DFT results

[r2SCAN meta-GGA] Sr2MgRh4Ge3 (P-4m2): atomic volume = 18.9 Å³ per atom
[r2SCAN meta-GGA] Ti6PtIn (Pm-3): atomic volume = 16.9 Å³ per atom
[r²SCAN+rVV10] BaCr2Se4 (Pmmn): atomic volume = 25.7 Å³ per atom
[r²SCAN+U] Bi2Fe2Ga2O9 (Pbam): atomic volume = 13.4 Å³ per atom; vs experimental value: volume = 13.39 Å³/atom (diffraction)
[r2SCAN meta-GGA] Ni4Zn (I4/m): atomic volume = 10.9 Å³ per atom
[r2SCAN meta-GGA] Zr6AgO (P-1): atomic volume = 20.0 Å³ per atom
[r2SCAN meta-GGA] LiPbRhF6 (P-31c): atomic volume = 14.1 Å³ per atom
[r2SCAN meta-GGA] VSn (P6/mmm): atomic volume = 20.5 Å³ per atom
[r2SCAN meta-GGA] Y2In3Sn3 (Pmmm): atomic volume = 25.3 Å³ per atom
[r2SCAN meta-GGA] Sc2CuAl (Amm2): atomic volume = 19.0 Å³ per atom
[r2SCAN meta-GGA] ZrFeCoAl (F-43m): atomic volume = 14.2 Å³ per atom
[r2SCAN meta-GGA] Y3IrGe3 (C2/m): atomic volume = 21.2 Å³ per atom
[r2SCAN meta-GGA] TiCo2 (P63/mmc): atomic volume = 12.4 Å³ per atom; vs experimental value: TiCo2 (Fd-3m): volume = 12.55 Å³/atom (diffraction)
[r2SCAN meta-GGA] Ca4Al2Sn5 (P2/m): atomic volume = 28.2 Å³ per atom
[r²SCAN+rVV10] C24H42As2Cl2Pt (P-1): atomic volume = 9.3 Å³ per atom
[r2SCAN meta-GGA] BaAg2Al6 (P4/mmm): atomic volume = 20.5 Å³ per atom
[r²SCAN+rVV10] CsMnUS4 (P21/m): atomic volume = 26.2 Å³ per atom
[r2SCAN meta-GGA] ScZr2Ag6 (R-3m): atomic volume = 18.8 Å³ per atom
[r2SCAN meta-GGA] CaMg2Ag4Zn (R-3m): atomic volume = 19.9 Å³ per atom
[r2SCAN meta-GGA] ZrNiRhZn (I-4m2): atomic volume = 14.7 Å³ per atom
[r2SCAN meta-GGA] Pd2InGa2 (P-3m1): atomic volume = 17.8 Å³ per atom
[r²SCAN+rVV10] KScGeSe3 (P21/m): atomic volume = 26.9 Å³ per atom
[r²SCAN+rVV10] Rb2UO2I4 (C2/m): atomic volume = 36.8 Å³ per atom
[r²SCAN+rVV10] Cs2Ag2Cl5 (P4/mmm): atomic volume = 29.7 Å³ per atom
[r2SCAN meta-GGA] Sc4C2ON (I-4m2): atomic volume = 11.9 Å³ per atom
[r2SCAN meta-GGA] PbMgHg2F8 (P2/m): atomic volume = 14.5 Å³ per atom
[r²SCAN+rVV10] AuICl6 (P-1): atomic volume = 27.6 Å³ per atom
[r²SCAN+rVV10] Zn2(SeO3)Cl2 (P21/c): atomic volume = 18.1 Å³ per atom; vs experimental value: volume = 18.55 Å³/atom (123 K, diffraction)
[r2SCAN meta-GGA] La5Ni2Sn (I4/mcm): atomic volume = 28.4 Å³ per atom
[r²SCAN+U] Ba2FeScO5 (Cmc21): atomic volume = 15.6 Å³ per atom
[r2SCAN meta-GGA] Ba2Ru2Si2C (C2/m): atomic volume = 22.4 Å³ per atom
[r2SCAN meta-GGA] Ca2Mg6Sn3 (P-62m): atomic volume = 26.9 Å³ per atom